crystal	symmetry	system	functional	remark	result	lab value
ZrTiSe₄	-	2D sheet, biaxial in-plane strain ε = +2%	PET-OMAD-S (machine-learned potential)	-	strain energy 6.021 meV per atom; mean in-plane stress (σ_xx + σ_yy)/2 (negative in compression) 1.240 N/m	-
Hf₂WTiO₈	Pm, no. 6	-2.4% equibiaxial strain in (001)	r2SCAN meta-GGA	-	calculated VBM–CBM gap 0.0 eV	-
ScHf₃	P6₃/mmc, no. 194	ε_[0001] = +1.6%, uniaxial	PET-OMAD-S (machine-learned potential)	-	strain energy 2.116 meV per atom; uniaxial stress (tension positive) 1.950 GPa	-
NbVSe₅	Pmn2₁, no. 31	-	PET-OMAD-S (machine-learned potential)	doubtful: it relaxed to a cell whose proportions differ from the given one's by over 8%	incompressibility 20 GPa	-
AlB₃P₄	P4̄3m, no. 215	ε_[111] = +3%, uniaxial	DFT-LDA	-	harmonic average of the effective mass of holes over crystal directions 0.306 m_0; strain energy 9.947 meV per atom; uniaxial stress (tension positive) 8.117 GPa	-
SnGe₃Si₂N₈	Pm, no. 6	-	MACE-MPA-0 (machine-learned potential)	without LO-TO splitting	highest-frequency Γ mode without LO–TO splitting 912 cm^-1	-
R-Nb₂O₅	-	ε_[010] = +0.5%, uniaxial	SevenNet-l3i5 (machine-learned potential)	-	cell volume per atom 15 Å³/atom	unstrained Nb2O5 (C2/m): volume = 14.64 Å³/atom (diffraction)
W₇Co	Im3̄m, no. 229	-	DFT (PBE)	-	cell volume per atom 16 Å³/atom	-
In₄Se₃S	-	2D sheet, biaxial in-plane strain ε = +4%	HSE06@PBE	-	calculated lowest direct band-gap energy E_dir 1.502 eV	-
CoCuGeSi	Pm, no. 6	ε_[010] = -0.8%, uniaxial	DFT (PBE)	-	N(E) within ~0.2 eV of E_F 0.353 states/eV per atom; strain energy 0.232 meV per atom; uniaxial stress (tension positive) -0.607 GPa	-
LiAg₂Cd	Fm3̄m, no. 225	using the ScAg₂Cd cell parameters	PET-OMAD-S (machine-learned potential)	-	lowest zone-centre optic mode frequency (negative when imaginary) 70.84 cm^-1	-
defect chalcopyrite HgGa2Se4	I-4	-3% biaxial strain in the (110) plane	PBE+D3(BJ)	-	harmonic average of the effective mass of holes over crystal directions 0.229 m_0	-
Ge2Si	C2/m	+1% biaxial strain in the (010) plane, other dimensions held	DFT (PBEsol)	-	strain energy 2.585 meV per atom; average of the two in-plane principal stresses (tension taken as positive) 1.865 GPa	-
SiC	Imm2, no. 44	-	PET-MAD-S 1.6 (machine-learned potential)	-	cell volume per atom 11 Å³/atom	SiC (R3m): volume = 10.33 Å³/atom (diffraction)
TiWGe₂	Pmm2, no. 25	-	LDA+SOC	-	N(E) within ~0.2 eV of E_F 0.443 states/eV per atom; average Fermi velocity 5.269 10⁵ m/s	-
Ba₂ZrSnO₆	P4/mmm, no. 123	+1% strain along [100], no Poisson relaxation	DFT (PBEsol)	-	calculated lowest direct band-gap energy E_dir 2.529 eV	unstrained BaZr0.5Sn0.5O3 (alloy, Pm-3m): band gap = 4.2 eV (UV-vis diffuse reflectance at room temperature)
ZrSi	Cmmm, no. 65	-	r2SCAN meta-GGA	-	cell volume per atom 18 Å³/atom	ZrSi (Cmcm): volume = 17.49 Å³/atom (diffraction)
Ge₂CO₆	C2, no. 5	-	DFT (PBE)	doubtful	average Ge-site bond length (4 nearest neighbors) 1.787 Å	-
rocksalt PbSe	Fm3̄m, no. 225	+2% equibiaxial strain in (001)	revTPSS	-	calculated lowest direct band-gap energy E_dir 0.470 eV	unstrained PbSe (rocksalt, Fm-3m): smallest direct gap = 0.29 eV (300 K)
ZrGeO₄	Cmmm, no. 65	-	PBEsol0	-	calculated lowest direct band-gap energy E_dir 3.588 eV	-
tetragonal CaMnO₃	-	-	DFT (PBE)	-	cell volume per atom 11 Å³/atom	-
Cd₂ZnSe₃	P3m1, no. 156	-0.75% equibiaxial strain in (112̄0)	DFT (PBEsol)	-	(112̄0) out-of-plane strain 0.832 %	-
FeI2	-	sheet, +2% biaxial strain in its plane	r2SCAN meta-GGA	not the ground state	net magnetization 1.3 μ_B/atom	-
α-quartz SiO2	P3221	+2% uniaxial strain along [0001], other dimensions held	DFT (PBEsol)	-	total (electronic + ionic) dielectric constant 5	unstrained SiO2 (α-quartz, P3121): static permittivity = 4.6 (single crystal)
Ag₅NCl₂	R3̄m, no. 166	-	DFT (PBE)	-	N(E) within ~0.2 eV of E_F 0.226 states/eV per atom	-
La2Au3Sb	Pmm2	+0.5% biaxial strain in the (001) plane	DFT (PBE)	-	N(E) within ~0.2 eV of E_F 0.537 states/eV per atom; strain energy 0.348 meV per atom; average of the two in-plane principal stresses (tension taken as positive) 0.493 GPa	-
CoIr₂	P3̄m1, no. 164	+2% equibiaxial strain in (0001)	r2SCAN meta-GGA	-	net magnetization 0.6 μ_B/atom	-
Ta₃VO₁₀	Pm, no. 6	P = 6 GPa	DFT-LDA	-	harmonic average of the effective mass of holes over crystal directions 2.143 m_0	-
SrMgSe₂	R3̄m, no. 166	-1.5% equibiaxial strain in (0001)	PET-OMat-S+D3(BJ) (machine-learned potential)	-	strain energy 3.552 meV per atom; average of the two in-plane principal stresses (tension taken as positive) -1.563 GPa	-
Sb₄SSeTe₄	C2/m, no. 12	-	r2SCAN meta-GGA	-	calculated VBM–CBM gap 0.0 eV	-
rock-salt NbC	Fm-3m	-	DFT (PBE)	-	formation energy per atom -0.6 eV atom⁻¹	formation enthalpy = -33.6 kcal/mol (NaCl type, 298 K)
tetragonal CaSi₂	-	using the LaSi₂ cell parameters	vdW-DF-cx	-	N(E) within ~0.2 eV of E_F 0.295 states/eV per atom	-